ThZn2 (P6/mmm): calculated and measured properties

Lattice constant c. Measurements give 3.718 Å (X-ray diffraction). Calculations give 3.65 Å with r2SCAN meta-GGA.

Volume. Measurements give 21.71 Å³/atom (diffraction) and 21.23 Å³/atom (diffraction). Calculations give 21.32 Å³/atom with MACE-MPA-0 (machine-learned potential), 21.67 Å³/atom with PET-OMat-S (machine-learned potential), 21.43 Å³/atom with r2SCAN meta-GGA, 21.62 Å³/atom with DFT (PBE), 22.01 Å³/atom with rVV10, 21.09 Å³/atom with r²SCAN+rVV10, 20.61 Å³/atom with DFT (PBEsol) and 21.53 Å³/atom with PET-MAD-S 1.6 (machine-learned potential).

Lattice constant a. In the lab it is 4.497 Å (X-ray diffraction) and 4.2 Å (diffraction). Calculations give 4.513 Å with r2SCAN meta-GGA.